Simulation summary

Compound	Space group	lab value	Theory	Remark	Result
AsK3S11Ta2	Cc, monoclinic	optical gap = 2.21 eV (powder, electronic absorption spectroscopy)	DFT-r2SCAN	-	calculated band gap 2.1 eV
BBi3O9Te	P6_3, hexagonal	-	AM05	-	calculated band gap 2.8 eV
CsIO3	R3m, rhombohedral	band gap = 4.2 eV (powder)	HSE06+D3	-	calculated least direct gap 4.26 eV
Cs2Ge3Se8Zn	P2_12_12_1, orthorhombic	volume = 30.14 Å³/atom (293 K, diffraction)	optB86b-vdW	-	volume 30 Å³ per atom
alpha-quartz GeO2	P3121	band gap = 6.6 eV (hexagonal, quartz type)	HSE06+D3	-	calculated band gap 5.6 eV
CuN3	I41/a	-	r²SCAN-L	-	volume 13 Å³ per atom
α-SSn	-	volume = 24.54 Å³/atom (diffraction)	optB86b-vdW	-	volume 24 Å³ per atom
La3LuSe6	Pnnm, orthorhombic	volume = 26.68 Å³/atom (193 K, diffraction)	DFT-r2SCAN	-	volume 27 Å³ per atom
hcp Zn	P63/mmc	-	revTPSS	the same as without the splitting, since it has no polar mode	highest phonon at Γ with LO-TO splitting 186 cm⁻¹
CuP2	P21/c	band gap = 1.55 eV (optical absorption edge at room temperature)	HSEsol	-	calculated band gap 1.5 eV
K2PdSe10	Pbam, orthorhombic	-	DFT-PBEsol	-	energy of formation -0.4 eV per atom
rutile MnF2	P42/mnm	ordered moment = 5 μB (rutile, for Mn)	DFT-r2SCAN	-	spin moment of Mn 4.22 μB